When the (112̄0) Zn₂SSe surface [P3m1] (5.8 Å film) is calculated with HSE06@PBE, the VBM depth below vacuum is 6.77 eV. When the (0001) ScHf₃ surface [P6₃/mmc] (10.1 Å film) is calculated with DFT-PBE, the surface energy is 1.64 J m⁻². We ran DFT (LDA) on the (010) surface of SnSi2Ge3 [Imm2] (6.1 Å film, hydrogen-capped) and found that its electron affinity χ is 3.21 eV. We ran DFT-PBEsol on the (0001) omega-phase Zr surface (5.2 Å film) and found that its ⟨d_NN⟩ is 2.862 angstrom, its vertical distance between the film's topmost and bottommost nuclei is 2.781 angstrom and its shortest interatomic distance d_min is 2.781 angstrom. We ran DFT-PBE on half-Heusler ScAuSn and found that its formation enthalpy is -0.77 eV/atom. When a Ge_Sb center in AlGa₃Sb₄ [P4̄3m] (6.25% Ge) is calculated with DFT-PBE, the lattice constant a is 6.179 angstrom, the average distance from the dopant site to its 4 nearest neighbors is 2.501 angstrom and the relative change in mean atomic volume is -1.466 %. We ran DFT-PBEsol on a neutral Mo-on-Nb antisite in NbMoN2 [P-6m2] (36-atom cell) and found that its DOS within ~0.4 eV of E_F is 0.487 states/eV per atom. We ran PET-OMat-S (machine-learned potential) on Hf2ZrSe4Te2 [C2/m] (remark: doubtful: it includes the strain energy of another functional's geometry) and found that its formation enthalpy is -1.17 eV/atom. We ran DFT-PBE on the (100) Au₃CuSn₄ surface [C2/m] (16.1 Å film) and found that its DOS within ~0.2 eV of E_F is 0.443 states/eV per atom. We ran DFT-r2SCAN on a neutral Hf vacancy (site 2 of 2) in Al4Hf3C6 [R-3m] (52-atom cell, from the pure elements) (remark: doubtful: it includes the strain energy of another functional's geometry) and found that its E_f is 9.89 eV. When Mg₃HgGe₂Se₈ [C2] is calculated with optB88-vdW, the formation enthalpy is -0.74 eV/atom. When the (001) epsilon-CoSi surface (4.4 Å film) is calculated with optB86b-vdW, the work function Φ is 4.79 eV. When CoSi (P213) is measured, the work function is 4.87 eV (polycrystal). When K2Li8TaNbO10 [P1] is calculated with DFT (LDA), the D_calc is 4.188 g/cm³, the ⟨d_NN⟩ is 1.949 angstrom, the lattice constant a is 5.684 angstrom, the lattice parameter b is 5.779 angstrom, the lattice parameter c is 8.006 angstrom and the average distance from Nb to its 5 nearest neighbors is 1.949 angstrom. When Ta2O5 [Cmmm] is calculated with DFT-PBEsol, the calculated minimum direct energy gap is 2.732 eV. Measurements on Ta2O5 (Amm2) find a band gap of 4.0 eV (powder, diffuse reflectance). We ran PET-MAD-S 1.6 (machine-learned potential) on the (100) PtPdSi₂ surface [Pmn2₁] (3.6 Å film) and found that its surface energy is 1.28 J m⁻². We ran HSE06@PBE on the (010) Ge₂STe surface [Cm] (4.0 Å film) and found that its calculated minimum direct energy gap is 1.588 eV.